Compound & Space group & Case & Theory & Remark & Result & observed \\
\hline
HfSSe & Cm & 2D sheet, number of layers: 2 & DFT (PBE) & - & calculated minimum direct energy gap 1.046 eV & - \\
MoSTe & P3m1 & sheet, 3 layers & r2SCAN+rVV10 & doubtful & electron work function 3.75 eV & - \\
NbWGe$_{2}$Si$_{2}$ & - & (100)-oriented film, thickness t ≈ 12 Å (ordered-cell indices) & DFT-LDA & - & calculated band gap E$_{g}$ 0.00 eV & - \\
Ga4As3N & P-43m & - & DFT (r2SCAN) & doubtful & DOS within ~0.4 eV of E$_{F}$ 0.070 states/eV per atom & - \\
GeBiSbSe$_{4}$ & R3m & 2D sheet, thickness 1 layer & PET-OMAD-S (machine-learned potential) & doubtful: it includes the strain energy of another functional's geometry & enthalpy of formation -0.26 eV per atom & - \\
CoNiSi$_{4}$ & R$\bar{3}$m & - & RPBE & - & DOS within ~0.4 eV of E$_{F}$ 0.204 states/eV per atom & - \\
epsilon-Ag$_{3}$Sn & - & (100) surface plane, film 9.6 angstroms in thickness & DFT (PBEsol) & - & electron work function 4.59 eV & - \\
TiAl & P$\bar{3}$m1 & (10$\bar{1}$0) surface plane, film 5.1 angstroms in thickness & PET-OMat-S (machine-learned potential) & - & surface energy per unit area 1.34 J m-2 & - \\
ordered SrCuSi$_{0.5}$Ge$_{0.5}$ & Pmm2 & neutral Va$_{\mathrm{Ge}}$, 24-atom supercell, referenced to the pure elements & DFT (PBEsol) & - & defect formation energy 1.67 eV & - \\
wolframite-type ScTaO4 & P2/c & (001) surface, 10.2 Å film & DFT (PBEsol) & - & conduction band minimum below the vacuum level 3.45 eV & - \\
NaSb & P2$_{1}$/c & (001) surface plane, film 16.4 angstroms in thickness & DFT (r2SCAN) & - & mean distance to the closest neighbouring atom 3.038 angstrom; film thickness measured between the outermost atomic centers 15.19 angstrom; minimum interatomic distance 2.858 angstrom & - \\
ordered Hf$_{0.75}$Zr$_{0.25}$O$_{2}$ & Pmm2 & neutral Va$_{\mathrm{Hf}}$ (site 1 of 2), 24-atom supercell, referenced to the pure elements & MACE-MPA-0 (machine-learned potential) & - & defect formation energy 15.86 eV & - \\
Na$_{2}$S & Pnma & (001) surface plane, film 4.2 angstroms in thickness & HSE06@PBE & - & conduction band minimum below the vacuum level 1.31 eV & - \\
Ga$_{2}$AlP$_{2}$As & Imm2 & - & DFT (PBEsol) & - & a 3.903 angstrom; cell length b 3.904 angstrom; unit-cell edge length c 16.56 angstrom; crystallographic density D$_{x}$ 3.993 g/cm3; mean distance to the closest neighbouring atom 2.380 angstrom; minimum interatomic distance 2.367 angstrom & - \\
ordered In$_{0.5}$Al$_{0.5}$N & R3m & - & DFT (r2SCAN) & - & volume 12.9 Å3/atom & - \\
InGaO$_{3}$ & R$\bar{3}$ & neutral Va$_{\mathrm{In}}$, 40-atom supercell, referenced to the pure elements & DFT (r2SCAN) & - & defect formation energy 8.69 eV & - \\
ordered In$_{0.5}$Ga$_{0.5}$Se & P$\bar{3}$m1 & - & r2SCAN+D4 & - & electron effective mass 0.12 m0 & - \\
Fe$_{2}$PtPd & Pmmm & (110) surface plane, film 4.3 angstroms in thickness & WC & - & net magnetization 1.75 μ_B/atom & - \\
Sb$_{4}$As$_{3}$Br$_{3}$ & C2/m & 2D sheet, thickness 1 layer & DFT-LDA & - & electron work function 4.95 eV & - \\
FePd & R$\bar{3}$m & - & MEAM (force field) & - & volume 13.7 Å3/atom & - \\
NiRhAs$_{2}$Se$_{6}$ & C2 & - & DFT (PBE) & - & DOS within ~0.4 eV of E$_{F}$ 0.473 states/eV per atom & - \\
CoAl$_{2}$O$_{4}$ & Fd$\bar{3}$m & - & hybrid DFT (HSE06) & doubtful & calculated max. energy gap near E$_{F}$ 5.123 eV & CoAl2O4 (Fd-3m): band gap = 3.9 eV (powder, nanostructure, diffuse reflectance) \\
CaLaCu$_{4}$Ge$_{4}$ & C2/m & (010) surface plane, film 6.3 angstroms in thickness & DFT (PBE) & - & electron work function 3.97 eV & - \\
Ru$_{2}$Si & Pnma & (001) surface plane, film 11.1 angstroms in thickness & DFT (PBEsol) & - & DOS within ~0.2 eV of E$_{F}$ 0.844 states/eV per atom & - \\